Simulation summary

1. TiPtGa [No. 194]: PBEsol bulk modulus 182 GPa
2. aluminium arsenate [No. 1]: MACE-MPA-0 (machine-learned potential) bulk modulus 19 GPa [measured: AlAsO4 (low-quartz type, P3121): bulk modulus 36 GPa (single crystal, single-crystal X-ray diffraction in diamond-anvil cell)]
3. Ni3AgCu2 [P3m1]: EAM (force field) bulk modulus 123 GPa
4. LiMgBN2 [No. 119]: r2SCAN bulk modulus 87 GPa
5. Pt5Ni4Au [No. 123]: PET-OMat-S (machine-learned potential) bulk modulus 204 GPa
6. Y2Co3RuGe4 [No. 115]: r2SCAN bulk modulus 135 GPa
7. Sn2Pb3Se2Te3 [No. 166]: PET-OMat-S (machine-learned potential) bulk modulus 42 GPa
8. InGa3Al3Sb7 [No. 160]: PBEsol bulk modulus 51 GPa